Computed values

formula & space group & experiment & theory & remark & result \\
\hline
orthorhombic yttrium palladium sulfide Y2PdS & Cmcm & - & r2SCAN & - & formation energy -1.59 eV per atom \\
trigonal potassium manganese vanadium chloride KMnVCl6 & P312 & - & r2SCAN+U+rVV10 shifted to the HSE06 gap & - & ordinary refractive index at 589 nm 1.82; refractive index nc at 589 nm 1.75 \\
monoclinic intermetallic Y2IrGa6 & C2/m & - & r2SCAN & - & distance between the nearest iridium and gallium atoms 2.55 Å; distance between the nearest yttrium and gallium atoms 2.93 Å \\
tetragonal intermetallic Y2Rh5InAl2 & P4/mbm & - & r2SCAN & - & 4d orbital population per Y atom (occupied states) 1.9; yttrium 4d band centre (filled states only, Fermi level at zero) -2.63 eV; 4d orbital population per Rh atom (occupied states) 8.5; rhodium 4d band centre (filled states only, Fermi level at zero) -2.39 eV; 5s orbital population per In atom (occupied states) 1.1; indium 5s band centre (filled states only, Fermi level at zero) -6.08 eV \\
tetragonal AlGaO6Te & P4_2nm & - & r2SCAN & - & energy separation between the two highest valence bands 0.46 eV \\
orthorhombic scandium neptunium plutonium oxide Sc2NpPuO8 & Cmmm & - & r2SCAN+U & - & convex hull distance ΔE_hull 72 meV atom⁻¹; density ρ 7.25 g cm⁻³ \\
orthorhombic Cl2PdSe8 & Pbca & - & HSE06 & - & computed minimum direct band gap 2.30 eV; computed band gap with SOC 2.20 eV \\
tetragonal manganese iron platinum nitride MnFe2PtN & P4/mmm & - & r2SCAN & - & plasma frequency ωp 3.56 eV; rms electron group velocity at EF 3.31 ×10⁵ m/s; product of electrical resistivity ρ and carrier mean free path λ 15.2 ×10⁻¹⁶ Ω m²; min. plasma freq. 3.41 eV; ωp,max 3.85 eV; resistivity–mean free path product along the best axis 13.8 ×10⁻¹⁶ Ω m² \\
rhombohedral PTeTi2 & R3m & - & r2SCAN & - & G 66.7 GPa; modulus of elasticity 166 GPa; Poisson's ratio σ 0.24; density ρ 5.73 g cm⁻³; bulk modulus under hydrostatic loading 108 GPa; universal anisotropy index (5G_V/GR + KV/KR − 6) 0.21 \\
monoclinic lanthanum ruthenium iodide La3RuI3 & P2_1/m & - & r2SCAN+rVV10 & - & 5p orbital population per I atom (occupied states) 5.2; iodine 5p band centre (filled states only, Fermi level at zero) -4.53 eV \\
monoclinic CH7CuN9 & C2/c & - & r2SCAN+rVV10 & - & single-crystal elastic constant C11 38.2 GPa; single-crystal elastic constant C12 21.6 GPa; single-crystal elastic constant C13 36.3 GPa; single-crystal elastic constant C22 48.7 GPa; single-crystal elastic constant C23 24.9 GPa; single-crystal elastic constant C33 75.2 GPa \\
V2W2Al & C2/m & - & r2SCAN & - & plasma frequency ωp 2.85 eV; rms electron group velocity at EF 2.82 ×10⁵ m/s; product of electrical resistivity ρ and carrier mean free path λ 18.8 ×10⁻¹⁶ Ω m²; min. plasma freq. 2.46 eV; ωp,max 3.21 eV; resistivity–mean free path product along the best axis 16.3 ×10⁻¹⁶ Ω m² \\
triclinic C4H12F6N10Si & P-1 & - & r2SCAN+rVV10 & - & average QTAIM charge of Si 3.41 e; average QTAIM charge of C 1.74 e; average QTAIM charge of N -1.14 e; average QTAIM charge of H 0.52 e; average QTAIM charge of F -0.87 e \\
monoclinic yttrium manganese gallium carbide Y2Mn2Ga2C & C2/m & - & r2SCAN & - & G 61.7 GPa; modulus of elasticity 149 GPa; Poisson's ratio σ 0.21; density ρ 5.91 g cm⁻³; bulk modulus under hydrostatic loading 84.6 GPa; universal anisotropy index (5G_V/GR + KV/KR − 6) 0.68 \\
orthorhombic Sb2Si & Pbam & - & r2SCAN+rVV10 & - & average QTAIM atomic volume of Si 21.5 Å3; average QTAIM atomic volume of Sb 33.4 Å3 \\
orthorhombic rubidium molybdenum fluoride RbMoF6 & Immm & - & r2SCAN+U & - & energy separation between the spin-up and spin-down valence-band maxima 2.99 eV \\
orthorhombic Ba2SSe3Ti & Immm & - & r2SCAN+rVV10 & - & average QTAIM charge of Ba 1.47 e; average QTAIM charge of Ti 1.79 e; average QTAIM charge of Se -1.19 e; average QTAIM charge of S -1.16 e \\
orthorhombic intermetallic VRu & Pmma & - & r2SCAN & - & average QTAIM atomic volume of V 9.4 Å3; average QTAIM atomic volume of Ru 17.5 Å3 \\
monoclinic ordered Ta0.5Nb0.5As2 & Cm & - & r2SCAN & - & single-crystal elastic constant C11 333 GPa; single-crystal elastic constant C12 60.4 GPa; single-crystal elastic constant C13 70.5 GPa; single-crystal elastic constant C22 234 GPa; single-crystal elastic constant C23 81.3 GPa; single-crystal elastic constant C33 270 GPa \\
Ca2RuAuN & P4/mmm & - & r2SCAN & - & partial DOS of Ca 3d states at EF per eV and Ca atom 0.23; partial DOS of Ru 4d states at EF per eV and Ru atom 0.69; partial DOS of Au 5d states at EF per eV and Au atom 0.044; partial DOS of N 2p states at EF per eV and N atom 0.18 \\
monoclinic intermetallic Sr2Pd2In & C2/c & - & r2SCAN & - & CIE L* 81; a* (CIELAB colour) 0.00; b* value 10; colour coordinate C* (CIELAB) 10 \\
tetragonal perovskite sodium metatantalate & - & - & r2SCAN + SOC & - & spin splitting of the valence band 0.00 meV; k-linear spin-splitting coefficient of the valence band 0.00 eV Å; conduction-band split-off energy 0.43 eV; conduction-band spin splitting 0.00 meV; spin-splitting coefficient αCB 0.00 eV Å \\
rhombohedral monostrontium ruthenate (SrRuO3) & R-3c & SrRuO3 (Pnma): bulk modulus = 171.5 GPa (polycrystal, speeds of sound) & r2SCAN & - & volume dependence of the magnetic moment, ∂ln m/∂ln V 0.06; bulk modulus under hydrostatic loading 190 GPa \\
cubic intermetallic MgIrPtGa & F-43m & - & r2SCAN & elastically unstable & single-crystal elastic constant C11 152 GPa; single-crystal elastic constant C12 209 GPa; single-crystal elastic constant C44 103 GPa \\
FeNi6Al3 & P21/m & - & r2SCAN & - & formation energy -0.40 eV per atom \\
rhombohedral Li4SbSe8Y3 & R-3m & - & r2SCAN + SOC & - & r2SCAN gap with SOC 1.83 eV \\
monoclinic Ag3Cl2F6U & C2/m & - & r2SCAN+U & - & average QTAIM atomic volume of Ag 22.6 Å3; average QTAIM atomic volume of U 15.5 Å3; average QTAIM atomic volume of Cl 29.9 Å3; average QTAIM atomic volume of F 15.6 Å3 \\
tetragonal strontium neodymium aluminum oxide SrNd2Al2O7 & I4/mmm & - & r2SCAN & - & average electron effective mass 0.61 mₑ \\
triclinic C30H35N3O4 & P1 & - & r2SCAN+rVV10 shifted to the HSE06 gap & - & direct absorption onset at α = 1 μm⁻¹ 4.42 eV; computed offset of the absorption onset above the band gap 0.03 eV; direct absorption onset at α = 10 μm⁻¹ 4.48 eV; α_direct at λ = 589 nm 0.00 per μm; ideal solar cell efficiency for a 0.5 μm thick absorber with direct absorption only 0.0 % \\
C5H4MgN2O5 & P21 & - & r2SCAN+rVV10 & - & distance between the nearest oxygen and hydrogen atoms 0.97 Å; distance between the nearest nitrogen and hydrogen atoms 1.03 Å; distance between the nearest carbon and hydrogen atoms 1.08 Å; distance between the nearest carbon and oxygen atoms 1.25 Å; distance between the nearest carbon and nitrogen atoms 1.32 Å; distance between the nearest magnesium and oxygen atoms 2.03 Å \\
tetragonal palladium uranium sulfide Pd2US4 & I4_1/a & - & r2SCAN & - & mh* (ab plane) 14 mₑ; c-axis hole mass mh,c 13 mₑ \\
trigonal CHfTeZr & P-3m1 & - & r2SCAN & - & magnitude of e²qQ/h at the Zr site 15.0 MHz; position of the highest-frequency peak in the zirconium NQR spectrum 4.49 MHz; Te-site Vzz 11.9 ×10²¹ V/m²; electric field gradient asymmetry η at the tellurium nucleus 0.00 \\